DFT results

NbO5Ta (0 1 0) (Cm) (9.6 Å film) was studied in AM05, where its VBM depth below vacuum equals 5.89 eV.
AlLuN3Sc (0 1 0) (Imm2) (6.8 Å film) was studied in DFT (LDA), where its VBM depth below vacuum equals 3.86 eV.
Within r²SCAN+D3(BJ), N2SiZn (11-20) (P3m1) (13.8 Å film) is found to have a VBM depth below vacuum of 4.99 eV.
Within HSEsol, a (110) surface slab of O2Sn (about 7 Å thick, with Zr for the outermost Sn) is found to have a VBM depth below vacuum of 7.10 eV.
A freestanding sheet of MoSeTe (C2/m) (1 layer) was studied in DFT (LDA), where its VBM depth below vacuum equals 5.17 eV.
Experiment gives S2Sn (P-3m1) an ionisation energy of 6.44 eV (single crystal, 300 K, slight surface contamination, possible band bending, XPS). A freestanding sheet of 4H-S2Sn (4 layers) was studied in DFT (LDA) (remark: doubtful), where its VBM depth below vacuum equals 6.76 eV.
In the lab, SiO2 (amorphous) shows an ionisation energy of 9.4 eV. Within DFT-PBE, the (100) surface of α-cristobalite SiO2 (P43212) (5.0 Å film) is found to have a VBM depth below vacuum of 8.52 eV.
Within DFT-HSE06, a neutral arsenic-on-germanium antisite (AsGe) (site 1 of 2) in a sheet of AsGeSe (24-atom cell) is found to have a VBM depth below vacuum of 4.59 eV.
A freestanding sheet of Ga2In2SSe3 (Cm) (2 layers) was studied in r²SCAN+D3(BJ) (remark: doubtful), where its VBM depth below vacuum equals 6.22 eV.
Within optB86b-vdW, a freestanding sheet of BiSSe2Y (R3m) (3 layers) (remark: doubtful: the smearing may have much effect on the result) is found to have a VBM depth below vacuum of 4.37 eV.
Al3NPSb (0 1 0) (Cm) (5.4 Å film) was studied in DFT-PBEsol, where its VBM depth below vacuum equals 5.05 eV.
Experiment gives the (110) surface of GaP (F-43m) an ionisation energy of 6.01 eV ((110) face). The (110) surface of zinc-blende GaP (F-43m) (11.5 Å film) was studied in RPBE, where its VBM depth below vacuum equals 5.21 eV.